vdW-DF2 predicts that In2AlGaTe4 (C2, no. 5) (remark: doubtful: so small a gap may close between the k-points) has a computed band gap of 0.02 eV.
SCAN+rVV10 predicts that 1T-TiTe2 (P-3m1) (+1.5% shear strain between [1-100] and [11-20]) has a density of states within about 0.2 eV of the Fermi level of 0.431 states/eV per atom, a mean Fermi velocity of 4.098 10⁵ m/s, an energy relative to the unstrained cell of 0.388 meV/atom and a shear stress of 0.333 GPa.
AM05 gives RuNiCu (P4mm, no. 99) (on the lattice of CoNiCu) a density of states within about 0.2 eV of the Fermi level of 1.084 states/eV per atom.
r²SCAN+D3(BJ)-ATM gives CaSnWO6 (P312, no. 149) a mean electron mass of 0.78 m_e.
HSE12 predicts that IrSnTe (P21/c, no. 14) has a computed band gap of 0.52 eV.
r²SCAN gives PtAgCu2 (Fm-3m, no. 225) an energy of formation of -0.06 eV/atom.
r²SCAN predicts that RbKTe5 (Cm, no. 8) has a mean electron mass of 0.20 m_e.
PBEsol gives ordered In0.2Al0.8N (R-3m, no. 166) a long-wavelength refractive index (mean over directions) of 2.448 and a birefringence (extraordinary less ordinary index) of 0.059. Experiment gives In0.2Al0.8N (alloy, P63mc) a size of the birefringence of 0.068 (film, at 413 nm, optically positive, spectroscopic ellipsometry).
LDA gives Cs2KRbSeS (I212121, no. 24) a volume of 39.7 Å³/atom.
HSE06 gives BeAg2GeTe3Se (P1) (+1.5% biaxial strain in the (001) plane) a lowest optical phonon at the zone centre (negative if imaginary) of 30.55 cm⁻¹.
PBEsol gives PdPtAgGa (I4/mmm, no. 139) (+1% biaxial strain in the (001) plane) a density of states within about 0.2 eV of the Fermi level of 0.281 states/eV per atom, an energy relative to the unstrained cell of 1.569 meV/atom and a mean in-plane stress, positive in tension of 1.620 GPa.
r²SCAN+D3(BJ) gives Sc2SSe2 (C2/m, no. 12) a hole mass (harmonic mean over directions) of 0.409 m_e.